niobium pentoxide (Nb2O5) (#59) | GGA-PBEsol | volume per atom 13.9 A^3/atom [measured: Nb2O5 (C2/c): volume = 11.91 Å³/atom (diffraction)]